Simulation summary

1. Ta$_2$Mo$_3$ (space group C2/m): DFT-PBEsol mean atomic volume 16.2 Å³/atom
2. LaScO$_3$ (space group Imma): DFT-r2SCAN mean atomic volume 13.4 Å³/atom; vs expt.: LaScO3 (Pnma): volume 13.31 Å³/atom (diffraction)
3. Hg$_3$Zn$_5$S$_6$Te$_2$ (space group P3m1): DFT-HSE06 mean atomic volume 24.3 Å³/atom
4. Ti$_3$O (space group R32), at 2 GPa: PET-MAD-S 1.6 (machine-learned potential) mean atomic volume 13.4 Å³/atom; vs expt.: Ti3O (P-31c) at ambient pressure: volume 13.72 Å³/atom (diffraction)
5. YSc$_4$Ir$_5$ (space group P4/mmm): DFT-r2SCAN mean atomic volume 17.3 Å³/atom
6. Mg$_3$Zn$_3$Se$_4$Te$_2$ (space group P3m1): DFT-r2SCAN mean atomic volume 26.5 Å³/atom
7. Ti$_2$CrRuN$_4$ (space group P$\bar{6}$m2): SevenNet-l3i5 (machine-learned potential) mean atomic volume 9.7 Å³/atom
8. Ir$_3$Al (space group I4/mcm): MACE-MPA-0 (machine-learned potential) mean atomic volume 14.4 Å³/atom
9. Mg2YBiO6 (space group R3): SevenNet-l3i5 (machine-learned potential) mean atomic volume 12.7 Å³/atom
10. La$_8$Bi$_2$Te$_4$SeS (space group C2/m): DFT-r2SCAN mean atomic volume 33.1 Å³/atom
11. Mo$_2$Ag$_2$NiAl$_3$ (space group P4mm): DFT-HSE06 mean atomic volume 15.1 Å³/atom
12. Hg3ZnTe4 (space group Fmm2): Stillinger-Weber (force field) mean atomic volume 32.3 Å³/atom
13. Be3ZnSTe3 (space group R3m): DFT-r2SCAN mean atomic volume 21.8 Å³/atom
14. BeCN$_2$ (space group I$\bar{4}$2d): LAK mean atomic volume 9.5 Å³/atom
15. Ni$_5$Ag$_3$ (space group Fmmm), -2.4% uniaxial strain along [100]: EAM (force field) mean atomic volume 13.7 Å³/atom
16. Ti4CdAu (space group Pmmn): DFT-PBEsol mean atomic volume 17.0 Å³/atom
17. SrHgF$_4$ (space group Cmcm): MACE-MPA-0 (machine-learned potential) mean atomic volume 19.5 Å³/atom
18. KAlSeTe (space group Cc): DFT-r2SCAN mean atomic volume 32.5 Å³/atom
19. Al8As7Sb (space group I-42m): DFT-PBEsol mean atomic volume 23.7 Å³/atom
20. KLiCd$_3$O$_4$ (space group Cm): DFT-PBEsol mean atomic volume 15.0 Å³/atom
21. Ta2WNbSe8 (space group P-6m2): rev-vdW-DF2 mean atomic volume 21.8 Å³/atom
22. Pb$_3$HgTe$_4$ (space group P4/mmm), at 6 GPa: rMS-RPBEl mean atomic volume 29.4 Å³/atom
23. SrCaPtCuAl$_4$ (space group P1): DFT-PBEsol mean atomic volume 20.2 Å³/atom
24. Ag2ZnSiTe4 (space group I-4): DFT-HSE06 mean atomic volume 30.1 Å³/atom